{"formula": "AlBInP3", "sg": "P3m1", "case": "As incorporated on the P sublattice (As_P) (next to 1 B), 1 in every 27 substituted", "xc": "hybrid DFT (HSE06)", "remark": "doubtful: it includes the strain energy of another functional's geometry", "substitution energy [eV]": 0.49}
{"formula": "MgB2F8", "sg": "C2/m", "xc": "HSE12s", "computed smallest direct gap [eV]": 11.53}
{"formula": "Sc2Fe2CSn2", "sg": "C2/m", "xc": "hybrid DFT (HSE06)", "computed band gap [eV]": 0.00}
{"formula": "zinc-blende CSn", "sg": "F-43m", "xc": "DFT (r2SCAN)", "density [g/cm³]": 6.747, "mean distance to the nearest neighbour [Å]": 2.186, "mean distance from Sn to its 4 nearest neighbours [Å]": 2.186, "mean distance from C to its 4 nearest neighbours [Å]": 2.186}
{"formula": "GdLuO3(001)", "sg": "Pnma", "case": "d_slab = 8.4 Å", "xc": "DFT (r2SCAN)", "magnetic moment [μB per atom]": 1.40}
{"formula": "AuCd-type MoPt", "xc": "rMS-RPBEl", "density of states within about 0.2 eV of the Fermi level [states/eV per atom]": 0.666, "mean Fermi velocity [10⁵ m/s]": 3.890}
{"formula": "RbTlS", "sg": "C2/m", "case": "neutral Rb vacancy, 36-atom cell, from the pure elements", "xc": "vdW-DF3-opt2", "remark": "doubtful: it includes the strain energy of another functional's geometry", "formation energy [eV]": 2.55}
{"formula": "AlPt6Sc", "sg": "P4/mmm", "xc": "hybrid DFT (HSE06)", "density of states within about 0.4 eV of the Fermi level [states/eV per atom]": 0.461}
{"formula": "delafossite AgInO2", "sg": "R-3m", "case": "Ge substituting for Ag, 1 in 13", "xc": "DFT (r2SCAN)", "lattice constant a [Å]": 3.298, "lattice constant c [Å]": 18.89, "mean distance from the doped site to its 2 nearest neighbours [Å]": 1.883, "change in volume per atom [%]": 0.502}
{"formula": "Pt3Se8Sn", "sg": "P-3m1", "xc": "r2SCAN+D3(BJ)", "remark": "doubtful: the average over energy may be far from the value at the Fermi level itself, and can even change the other way", "density of states within about 0.4 eV of the Fermi level [states/eV per atom]": 0.136}
{"formula": "NiPt", "sg": "P2/m", "experimental value": "Ni0.5Pt0.5 (alloy, Fm-3m): ordered moment 0.28 μB (for Ni, magnetic diffuse neutron scattering)", "xc": "v2-sregTM", "density of states within about 0.4 eV of the Fermi level [states/eV per atom]": 1.165, "spin polarisation near the Fermi level [%]": -45.32, "largest spin moment on one atom [μB]": 0.828}
{"formula": "Pd2Sc3", "sg": "R-3", "case": "Hf incorporated on the Sc sublattice (Hf_Sc) (10-fold site), 1 in every 18 substituted", "xc": "r2SCAN-L", "remark": "doubtful: it includes the strain energy of another functional's geometry", "substitution energy [eV]": 0.54}
{"formula": "ordered Cd0.5Zn0.5Se", "sg": "R3m", "xc": "DFT (PBEsol)", "formation energy [eV per atom]": -0.59}
{"formula": "zinc-blende InP", "sg": "F-43m", "case": "(110) surface, 6.2 Å film", "experimental value": "surface energy 0.86 J/m² ((110) face, fracture surface energy)", "xc": "DFT (PBEsol)", "surface energy [J/m²]": 0.74}
{"formula": "Zr2AlN", "sg": "R-3m", "case": "(11-20) surface, 9.6 Å film", "xc": "DFT (LDA)", "density of states within about 0.2 eV of the Fermi level [states/eV per atom]": 0.483}
{"formula": "AgScZn2", "sg": "Fm-3m", "case": "Lu incorporated on the Sc sublattice (Lu_Sc), 1 in every 8 substituted", "xc": "DFT (r2SCAN)", "lattice constant a [Å]": 6.417, "mean distance from the doped site to its 8 nearest neighbours [Å]": 2.825, "change in volume per atom [%]": 0.845}